Calculated properties

When hexagonal BiAuSr [P6_3/mmc] (ε_biax = +1% in the (10-10) plane) is calculated with r2SCAN, the volume is 30.5 A^3/atom. Measurements on unstrained BiAuSr (P63/mmc) find a volume of 28.80 Å³/atom (diffraction).
When cubic SnBaO3 is calculated with WC, the volume is 14.4 A^3/atom. As measured, it has a volume of 13.87 Å³/atom (diffraction).
When V2Te3 [R-3] is calculated with PBE, the unit-cell edge length a is 6.854 Å, the unit-cell parameter c is 18.48 Å, the calculated density is 6.421 g cm⁻³, the avg. NN distance rNN is 2.756 Å, the minimum first-shell coordination distance d_min of V is 2.754 Å and the longest center-to-vertex distance in the V coordination polyhedron is 3.082 Å.
When hexagonal Pb2Os3La [P6/mmm] (at p = 3 GPa) is calculated with PBE, the electronic DOS in a window of about ±0.2 eV centered on the Fermi energy is 1.322 states/eV per atom.
When Mg6Sb3As [R-3m] (at 2 GPa) is calculated with HSE06@PBE, the theoretical band gap is 0.73 eV.
When β-TiPt is calculated with PBEsol, the formation energy per atom is -0.78 eV/atom.
We ran PBE+D3 on trigonal SnHg2BaO5 [P3m1] (remark: doubtful) and found that its electronic DOS in a window of about ±0.2 eV centered on the Fermi energy is 0.107 states/eV per atom.
When SiO2 [P6422] is calculated with PBE (remark: without LO-TO splitting), the ω_max(Γ) is 1163 cm-1. In experiments on SiO2 (P42/mnm), the highest zone-centre phonon is 966.2 cm⁻¹ (Raman).
We ran PBE on cubic TaPb2RuO6 [Fm-3m] (ε_biax = -3% in the (111) plane) and found that its total magnetic moment per atom is 0.10 Bohr magnetons per atom.
When B2 LuAu [Pm-3m] (+1% biaxial strain in the (001) plane) is calculated with LDA, the electronic DOS in a window of about ±0.2 eV centered on the Fermi energy is 0.491 states/eV per atom and the average electron speed at the Fermi level is 6.969 10⁵ m/s.
When cubic ordered GaSb0.75P0.25 [P-43m] is calculated with PBEsol (remark: without LO-TO splitting), the ω_max(Γ) is 306 cm-1.
When tetragonal RuFeCr2N [P4/mmm] (ε_biax = +2% in the (110) plane) is calculated with optB88-vdW, the electronic DOS in a window of about ±0.2 eV centered on the Fermi energy is 1.269 states/eV per atom.
When AgAuTe [Cmcm] (-4.5% uniaxial strain along [001]) is calculated with PBEsol, the longest center-to-vertex distance in the Au coordination polyhedron is 2.924 Å and the average transverse strain is 0.632 %.
We ran optB88-vdW on SnHf2C MAX phase [P6_3/mmc] and found that its electronic DOS in a window of about ±0.2 eV centered on the Fermi energy is 0.356 states/eV per atom.
We ran MACE-MPA-0 (machine-learned potential) on Ba3ZrPb2O9 [P-3m1] and found that its bulk modulus is 118 GPa.
When monoclinic InGaO3 [C2/m] is calculated with LDA, the formation energy per atom is -1.88 eV/atom.